Calculated properties

compound	space group	case	functional	remark	result	expt.
GeSi3O8	No. 12	-	PBE	without LO-TO splitting	highest-frequency Γ mode without LO–TO splitting 875 cm⁻¹	-
PdPtNi2	Cmmm	on the lattice of FePtNi2	LDA	-	density of states within about 0.2 eV of the Fermi energy 1.612 states/eV per atom; average Fermi velocity 2.610 10⁵ m/s; spin polarization near the Fermi level -51.49 %; largest on-site spin moment 0.638 μ_B	-
PtCoNi2Si4	No. 6	-	r²SCAN	-	density of states within about 0.2 eV of the Fermi energy 0.263 states/eV per atom	-
2H-CuInO2	No. 194	+3.6% biaxial strain in the (0001) plane, other dimensions held	PET-OMAD-S+D3(BJ) (machine-learned potential)	-	lowest optical-branch frequency at the BZ center (negative for an imaginary mode) 34.88 cm⁻¹	-
MgCu2O3	No. 36	-	PBEsol	-	volume 11.3 Å3/atom	MgCu2O3 (Pmmn): volume = 9.94 Å³/atom (diffraction)
RuNiCuAl	No. 99	+2% uniaxial strain along [001], other dimensions held	RPBE	-	computed band gap E_g 0.00 eV	-
VO2	No. 62	-	PBE	-	largest on-site spin moment 1.049 μ_B; energy per atom referenced to the C2/m structure -6.40 meV/atom	-
Al2NP	No. 187	at 2 GPa	PBE+D3(BJ)	-	lattice parameter along the a axis 3.649 Å; lattice constant c 5.377 Å; density ρ 2.649 g/cc; mean NN distance 2.107 Å; shortest P–X distance (X in the first shell) 2.107 Å; distance from P to its farthest first-shell neighbor 2.107 Å	-
CaZnO2	No. 141	-	PBEsol	-	formation energy -2.19 eV per atom	-
ZrTiSi4	No. 38	+1% uniaxial strain along [010]	PET-OMAD-S (machine-learned potential)	-	volume 15.2 Å3/atom	-
stishovite (SiO2)	P42/mnm	-	TPSS	-	computed minimum direct energy gap 5.074 eV	optical gap = 8.75 eV (single crystal, 290 K, optical absorption threshold)
CaLi9Co2	No. 191	-	PBEsol	-	formation energy 0.27 eV per atom	-
Mg3Na2P2S	P4/mmm	-	r²SCAN	without LO-TO splitting	highest-frequency Γ mode without LO–TO splitting 410 cm⁻¹	-
KLaHf2O6	Amm2	-	PBEsol	-	lowest optical-branch frequency at the BZ center (negative for an imaginary mode) -27.33 cm⁻¹	-
ScInN2	No. 166	-	PET-OMat-S (machine-learned potential)	-	elastic stiffness coefficient c44 74.48 GPa	-
LaBi2FeO6	No. 146	-	PBE	-	net magnetization 0.50 μ_B/atom	-
TaWMo2As4	No. 25	-	PBE	-	density of states within about 0.4 eV of the Fermi energy 0.521 states/eV per atom	-
In2GaAlN4	No. 156	P3m1 order with 10% unlike pairs	PBE	-	computed band gap E_g 0.22 eV	-
InGa3TeSe3	P3m1	-	MACE-MPA-0+D3(BJ) (machine-learned potential)	-	bulk modulus B 29 GPa	-
wüstite (FeO)	-	-	RPBE	-	volume 10.4 Å3/atom	volume = 10.12 Å³/atom (298 K, diffraction)
KNiF3	No. 140	-	PBEsol	not the ground state; doubtful	average electron effective mass 1.42 m0	-
CoPd	No. 166	-0.75% biaxial strain in the (10-10) plane	PBEsol	-	density of states within about 0.2 eV of the Fermi energy 1.091 states/eV per atom; average Fermi velocity 3.566 10⁵ m/s; spin polarization near the Fermi level -74.40 %; largest on-site spin moment 1.975 μ_B; energy relative to the unstrained structure 1.679 meV/atom; half-trace of the in-plane stress tensor (compression negative) -2.846 GPa	unstrained Co0.5Pd0.5 (alloy, Fm-3m): ordered moment = 1.97 μB (for Co, magnetic diffuse neutron scattering)
MgCdGeSiO6	No. 146	-1.5% biaxial strain in the (0001) plane	PBEsol	-	energy relative to the unstrained structure 6.926 meV/atom; half-trace of the in-plane stress tensor (compression negative) -7.125 GPa	-
ZnIn2O4	No. 62	+1.2% uniaxial strain along [100]	PBEsol	-	hole effective mass m_h* harmonically averaged over directions 1.557 m0; energy relative to the unstrained structure 0.963 meV/atom; uniaxial stress (+ tensile, − compressive) 2.108 GPa	-